1. monoclinic Sc$_{4}$InN$_{5}$ in No. 12, under biaxial strain of -1% in the (001) plane: PBEsol mean electron effective mass 0.39 electron masses
2. hexagonal WMoSe$_{2}$Te$_{2}$ in No. 187, under biaxial strain of -0.75% in the (0001) plane: r2SCAN+D3(BJ) strain normal to the (0001) plane 0.347 %
3. Au2In in P63/mmc: r2SCAN volume 19 Å³ per atom
4. B1 zinc selenide: PW91 volume 19 Å³ per atom [experimental value: ZnSe (F-43m): volume 22.55 Å³/atom (diffraction)]
5. TaTiO4 in Pmmm: SCAN density of states within about 0.4 eV of the Fermi level 0.426 states/eV per atom, spin polarisation near the Fermi level 43.55 %, largest spin moment on one atom 0.533 μB
6. orthorhombic BAl$_{2}$N$_{3}$ in No. 71: PBE (remark: doubtful) mean electron effective mass 0.74 electron masses
7. rhombohedral Al$_{2}$PAs in No. 160, +1% biaxial (0001) strain at constant perpendicular cell length: PBEsol (remark: without LO-TO splitting) highest zone-center phonon frequency 409 cm⁻¹
8. orthorhombic FeCoPtNi in No. 47: PBEsol largest spin moment on one atom 2.847 μB
9. monoclinic Al$_{6}$N$_{5}$As in No. 8: r2SCAN volume 12 Å³ per atom
10. Cr2FeRuN in P4/mmm, at 1.5 GPa: PBE density of states within about 0.2 eV of the Fermi level 1.254 states/eV per atom
11. GaAlP2 in P3m1: PBE elastic constant C33 170.6 GPa, elastic constant C44 39.54 GPa, Poisson's ratio (Hill average) 0.244, Vickers hardness (empirical estimate) 7.310 GPa, longitudinal speed of sound in a polycrystal 6.752 km/s, transverse speed of sound in a polycrystal 3.928 km/s
12. rock salt strontium selenide: PBEsol formation energy -2.1 eV per atom [experimental value: formation enthalpy -387 kJ/mol (cubic)]
13. β-quartz silica, uniaxial strain ∥ [0001]: +1%, transverse dimensions constant: PBE (remark: doubtful) lowest optical phonon at the zone centre (negative if imaginary) -25.77 cm⁻¹
14. rhombohedral CrAl$_{3}$O$_{6}$ in No. 146: PBEsol formation energy -2.8 eV per atom
15. monoclinic TaVSe$_{5}$ in No. 6: PBE mean distance from the Se site to its first shell of neighbours 2.511 Å
16. monoclinic SnGe$_{7}$Pb$_{4}$ in No. 8: PET-MAD-S 1.6 (machine-learned potential) shear modulus (Hill average) 21.00 GPa, Young's modulus (Hill average) 54.92 GPa
17. NbCrN2 in P-6m2, on the lattice of NbVN2: PBE (remark: doubtful) spin polarisation near the Fermi level 74.78 %
18. AuCu3-type YIn$_{3}$ in No. 221: CHGNet 0.3.0 (machine-learned potential) longitudinal speed of sound in a polycrystal 2.774 km/s, transverse speed of sound in a polycrystal 0.845 km/s, elastic Debye temperature 97.80 K
19. cubic MgZnGa$_{4}$O$_{8}$ in No. 216: PBEsol density 5.658 g/cm³, mean distance to the nearest neighbour 1.978 Å, lattice constant a 8.354 Å, mean distance from the Ga site to its 6 nearest neighbours 1.999 Å
20. calomel (mercury(I) chloride): r2SCAN+D3(BJ) density 7.195 g/cm³, mean distance to the nearest neighbour 2.458 Å, lattice constant a 4.442 Å, lattice constant c 11.04 Å, mean distance from the Cl site to its first shell of neighbours 2.458 Å [experimental value: density 7.162 g/cm³ (calomel, X-ray density from cell), a = 4.478, c = 10.91 Å (calomel, tetragonal)]
21. monoclinic Fe$_{3}$CoNi$_{8}$ in No. 10, under biaxial strain of +1.5% in the (010) plane: MEAM (force field) volume 11 Å³ per atom
22. monoclinic HfTi$_{3}$Si$_{4}$ in No. 6, under biaxial strain of +1.5% in the (001) plane: r2SCAN longest distance from Ti to its first shell of neighbours 2.817 Å, strain normal to the (001) plane -1.211 %
23. hexagonal SiGeO$_{4}$ in No. 186: rSCAN (remark: doubtful: it includes the strain energy of another functional's geometry) formation energy -2.3 eV per atom
24. InGaNAs in P3m1: PBEsol lattice constant a 3.605 Å, lattice constant c 6.618 Å, density 6.096 g/cm³, mean distance to the nearest neighbour 2.237 Å, shortest distance from As to its first shell of neighbours 2.516 Å, longest distance from As to its first shell of neighbours 2.552 Å